DFT results

- ruthenium platinum nickel silicide RuPt₂NiSi₄ [Pm, monoclinic]: DFT-PBEsol V/N 14 A^3/atom
- alpha-MgCl₂ [R-3m, rhombohedral], biaxially strained by +2.4% in the (0001) plane: PBE+D3(BJ) V/N 23 A^3/atom [experiment: unstrained MgCl2 (R-3m): volume 21.88 Å³/atom (diffraction)]
- tungsten molybdenum sulfide WMoS₄, two-dimensional crystal: WC calculated min. direct gap 1.818 eV
- tungsten zirconium selenide W₃ZrSe₈ [Pmm2, orthorhombic], uniaxial strain ∥ [001]: +1%: PBE+D3(BJ) density of states N(E) averaged over approximately E_F ± 0.4 eV 0.313 states/eV per atom, energy difference ΔE with respect to the unstrained lattice 0.948 meV atom⁻¹, uniaxial stress (+ tensile, − compressive) 1.587 GPa